Na3C4S in Immm by r²SCAN => ΔEf -0.42 eV per atom
Al4Si3O12 in C2/m by r²SCAN => ΔEf -3.06 eV per atom
CrKr2F10 in R-3m by r²SCAN+rVV10 => ΔEf -1.17 eV per atom
Sm5Ir2O12 in I4_1/a by r²SCAN => ΔEf -2.77 eV per atom
ordered Hf0.5Ti0.5O2 in P2/c, no spin by r²SCAN => ΔEf -3.57 eV per atom [experimental value: HfTiO4 (orthorhombic alpha-PbO2 type, disordered, Pbcn): formation enthalpy -2034 kJ/mol (powder, 298 K, oxide-melt solution calorimetry with tabulated oxide enthalpies)]
GeC3Cl in P-3m1 by r²SCAN => ΔEf -0.25 eV per atom
ordered Ta1.5Nb1.5Ga in R32 by r²SCAN => ΔEf -0.18 eV per atom
HgCd3As2I3 in Pa-3 by HSE06 => ΔEf -0.40 eV per atom